First-principles data

Compound, Space group, System, Functional, V/N [Å^3/atom], experiment
YAlGe, P-6m2, -, PET-OMat-S (machine-learned potential), 20.9, YAlGe (Cmcm): volume = 20.31 Å³/atom (diffraction)
β-cristobalite silica, No. 122, -, DFT (r2SCAN), 15.0, SiO2 (P3121): volume = 12.58 Å³/atom (diffraction)
RbCsH4N2, No. 6, -, optPBE-vdW, 17.1, -
iron palladium (FePd), No. 70, -, EAM (force field), 13.3, -
ordered Sn0.125Si0.875, No. 121, -, MS2, 21.5, -
WV, No. 227, -, hybrid DFT (HSE06), 14.4, -
dihafnium silicide (Hf2Si), No. 140, -, PET-MAD-S 1.6 (machine-learned potential), 18.6, -
AuRb2I, No. 225, -, hybrid DFT (HSE06), 41.1, -
titanium dioxide-B, -, +0.5% strain applied along the [001] axis, DFT (LDA), 11.6, unstrained TiO2 (P42/mnm): volume = 10.40 Å³/atom (diffraction)
TiWCr2, Fm-3m, -, DFT-PBEsol, 13.3, -
CaLaRu2Sn2, P4mm, -, MACE-MPA-0 (machine-learned potential), 25.0, -
SrCaSb, I4/mmm, -, DFT-PBEsol, 33.3, -